formula	symmetry	case	lab value	theory	remark	net magnetization [Bohr magnetons per atom]
hexagonal nickel monosulfide	P6₃/mmc, No. 194	cell parameters taken from NiSe	-	DFT (r2SCAN)	doubtful	0.85
orthorhombic NbMoO₅	Amm2, No. 38	biaxially strained by +2.4% in the (001) plane	-	DFT-PBEsol	-	0.09
VCr2AlO6	R3	+2% biaxial strain in the (0001) plane, other dimensions held	-	PW91	not the ground state	0.80
orthorhombic iron carbide	Pnma, No. 62	-	saturation moment per atom 1.2 μB (cementite, 291 K, average per Fe atom at 18 C)	DFT (LDA)	-	1.35
CoNiAl2	Pm	-	-	DFT-PBE	-	0.10
VNbS₄	-	nanosheet, +4% in-plane biaxial strain	-	DFT-PBEsol	-	0.21
orthorhombic Li₂CoCl₄	Cmmm, No. 65	-	saturation moment per atom 0.34 μB (powder, in a saturating field, 2.5 K, SQUID magnetisation at 70 kOe)	LDA+U	-	0.43
cubic FePb₂TaO₆	Fm-3m, No. 225	biaxially strained by +1% in the (111) plane	-	WC	doubtful	0.50
orthorhombic CoNiF₄	Cmmm, No. 65	(001) plane strained biaxially by +3.6%, remaining dimensions unchanged	-	LDA (VWN)+U	-	0.17
orthorhombic FePtAuNi	Pmmm, No. 47	-	-	DFT-PBE	-	0.00
monoclinic manganese phosphorus triselenide	C2, No. 5	-	-	rev-vdW-DF2	-	0.00
rhombohedral lanthanum orthoferrite	R-3c, No. 167	-	LaFeO3 (orthorhombic perovskite, Pnma): saturation moment per atom 0.0088 μB (single crystal, in a saturating field, weak ferromagnetic moment of canted antiferromagnet)	WC	-	0.61
orthorhombic Mn₂CoNi	Pmmm, No. 47	biaxially strained by +0.75% in the (100) plane	-	DFT-PBE	doubtful	0.26
CsCuCl3	P63/mmc	-	-	HSEsol	-	0.20
tetragonal GdPtSn₂	P4/mmm, No. 123	-	-	rSCAN	-	1.79
tetragonal WMn	P4/mmm, No. 123	-	-	DFT-PBEsol	-	0.00
VTaO4	P-4m2	at 4.5 GPa	-	hybrid DFT (HSE06)	-	0.33
orthorhombic RhCo₃	Cmmm, No. 65	biaxially strained by -0.8% in the (010) plane	-	DFT-PBEsol	-	1.44
orthorhombic TiVO₄	Pmc2₁, No. 26	-	-	DFT-PBEsol	-	0.16
tetragonal Ni₃Au₅	P4mm, No. 99	-	-	DFT-PBE	-	0.11
1T-chromium ditelluride	-	-	saturation moment per atom 0.7 μB (magnetisation)	DFT-PBE	-	0.85
monoclinic Li₄CuCoO₄	P2/m, No. 10	-	-	HSE03	-	0.20
hexagonal VReS₄	P-6m2, No. 187	cell parameters taken from MoReS₄	-	DFT (LDA)	-	0.00
BaCaMn2O6	P4/mmm	+1.5% biaxial strain in the (001) plane	-	DFT-PBE	not the ground state	0.60
Mn6GaSn	P-6m2	+1.6% uniaxial strain along [0001], other dimensions held	-	DFT-PBEsol	-	1.11
orthorhombic Fe₂PtNi₉	Cmmm, No. 65	+1.6% uniaxial strain parallel to [100]	-	DFT-PBEsol	-	0.95
cubic CuAlCr₄S₈	F-43m, No. 216	-	-	DFT-PBE	-	0.86
La2MnVO6	R-3	-	-	DFT-PBE	-	0.60
monoclinic AgCd₂FeO₄	P2/m, No. 10	-	-	DFT-PBEsol	-	0.53
CoPd₅Cl₂	-	nanosheet	-	hybrid DFT (HSE06)	-	0.62
CoWS₂Br₂	-	nanosheet	-	DFT (LDA)	doubtful	0.12
tetragonal VCr₂O₆	P4₂/mnm, No. 136	-	-	DFT (r2SCAN)	-	0.56